Calculated properties

With GFN1-xTB (tight binding), we obtain for the cobalt nickel silicide CoNiSi4 in C2/m (uniaxially strained by -1.5% along [001]) a volume of 14.1 Å³ per atom. Calculations on W2CuAl5 intermetallic in P4/mmm with EAM (force field) yield a volume of 16.2 Å³ per atom. Calculations on GeSi7 in P-43m with GFN1-xTB (tight binding) yield a volume of 22.3 Å³ per atom. With rev-vdW-DF2, we obtain for Sn4STe7 in Pm a volume of 32.3 Å³ per atom. Calculations on the gallium aluminum arsenide GaAl2As3 in Imm2 with r2SCAN yield a volume of 22.8 Å³ per atom. Calculations on Sb4NBr in P3m1 with rev-vdW-DF2 yield a volume of 25.1 Å³ per atom. Calculations on AuCuPb4Sn4 intermetallic in C2 with PBE yield a volume of 27.3 Å³ per atom. With PBE, we obtain for cubic germanium(II) telluride in Fm-3m a volume of 27.3 Å³ per atom. When GeTe (Fm-3m) is measured, the volume is 27.16 Å³/atom (diffraction). With r²SCAN+D3(BJ), we obtain for gray selenium (Se) (remark: doubtful: it relaxed to a cell whose proportions differ from the given one's by over 8%) a volume of 26.8 Å³ per atom. Experimentally, it has a volume of 27.10 Å³/atom (diffraction). Calculations on cinnabar HgTe in P3121 (at 2 GPa) with LDA yield a volume of 27.1 Å³ per atom. In experiments on HgTe (F-43m) at ambient pressure, the volume is 34.01 Å³/atom (diffraction). Calculations on thorium (Th) in Fm-3m (starting from the I4/mmm structure) with PBEsol yield a volume of 30.4 Å³ per atom. When it is measured, the volume is 32.86 Å³/atom (diffraction). With PET-OMat-S (machine-learned potential), we obtain for Li2Ag2Sn2Sb3As in Fmm2 a volume of 27.2 Å³ per atom. Calculations on the titanium molybdenum nitride TiMo3N4 in P2/m (+1.6% (001) biaxial strain) with SevenNet-l3i5 (machine-learned potential) yield a volume of 10.3 Å³ per atom. Calculations on AsSbSeTe2 in Cm with PBE+D3(BJ) yield a volume of 27.5 Å³ per atom. With PBEsol, we obtain for TlAsS2 in R-3m a volume of 21.9 Å³ per atom. Experiment gives TlAsS2 (P21/c) a volume of 25.61 Å³/atom (diffraction). Calculations on zirconium titanate (ZrTiO4) in I-4m2 (+1.6% (001) biaxial strain) with PBE yield a volume of 13.3 Å³ per atom. With MACE-MPA-0 (machine-learned potential), we obtain for the tungsten manganese cobalt phosphide W3MnCo4P4 in Pm a volume of 11.8 Å³ per atom. Calculations on W2Co2CS in Pmn21 with PBE yield a volume of 11.6 Å³ per atom. With PBEsol, we obtain for hafnium zirconate (HfZrO4) in Cmmm (-2% (001) biaxial strain) a volume of 12.2 Å³ per atom. Calculations on Pb4C3Ge in P-4m2 (at p = 6 GPa) with PBEsol yield a volume of 20.0 Å³ per atom. With PET-OMat-S (machine-learned potential), we obtain for HfTi4V2N7 in R3m a volume of 9.7 Å³ per atom. Calculations on the tungsten rhenium sulfide W3ReS8 in Pmm2 with r²SCAN+D3(BJ)-ATM yield a volume of 18.1 Å³ per atom. Calculations on LiCdBi in F-43m with r2SCAN yield a volume of 26.8 Å³ per atom. With MACE-MPA-0 (machine-learned potential), we obtain for the hafnium titanium nitride HfTiN2 in P-6m2 (-3% (11-20) biaxial strain) a volume of 10.2 Å³ per atom. Calculations on Sc2Te2ClI in P3m1 with PBE+D3(BJ) yield a volume of 29.6 Å³ per atom. Calculations on the potassium silver indium chloride K2AgInCl6 in Fm-3m with revPBE+D3(BJ) yield a volume of 27.9 Å³ per atom. With PBE+D3(BJ), we obtain for Na2Ga2SSe3 in P3m1 a volume of 25.3 Å³ per atom. With PET-OMAD-S (machine-learned potential), we obtain for CsPbI2Br in Pmmm (starting symmetry: Pmmm) a volume of 43.7 Å³ per atom. As measured, CsPbI2Br (P21/m) has a volume of 48.16 Å³/atom (295 K, diffraction). Calculations on orthorhombic molybdenum hemicarbide (+2% (001) biaxial strain) with PBE yield a volume of 12.8 Å³ per atom. With PET-OMat-S (machine-learned potential), we obtain for LuAlO3 in R3m (-2% biaxial strain in the (0001) plane) a volume of 11.2 Å³ per atom. Calculations on chalcopyrite magnesium silicon arsenide with CHGNet 0.3.0 (machine-learned potential) yield a volume of 23.8 Å³ per atom. Calculations on Cu2AlSb in Pmn21 (+1.5% uniaxial strain along [001]) with PET-OMat-S (machine-learned potential) yield a volume of 16.9 Å³ per atom.